DFT results

rigid-ion Morse (force field) run on MgZnSnGeO6 [R3], at 6 GPa finished: average volume per atom = 10 Å³ per atom
DFT-PBE run on cubic perovskite CaSnO3 finished: average volume per atom = 13 Å³ per atom [experiment: volume 10.97 Å³/atom (diffraction)]
EAM (force field) run on TiTa3Mo4 [Cmm2], (010) in-plane biaxial strain of -0.5% finished: average volume per atom = 17 Å³ per atom
DFT-PBE run on CrAl5 [P6_322], (0001) in-plane biaxial strain of +0.75% finished: average volume per atom = 15 Å³ per atom
GFN1-xTB (tight binding) run on NbWS3Se [P3m1], (0001) in-plane biaxial strain of +1% finished: average volume per atom = 17 Å³ per atom
PBE+D3(BJ) run on ordered Ta1.5Nb1.5Br8 [Cm] finished: average volume per atom = 25 Å³ per atom
DFT-PBEsol run on ordered Sc0.75Al0.25N [C2/m] finished: average volume per atom = 11 Å³ per atom
DFT-PBEsol run on ordered Ba0.5Sr0.5HfO3 [P4/mmm], external pressure of 5 GPa finished: average volume per atom = 14 Å³ per atom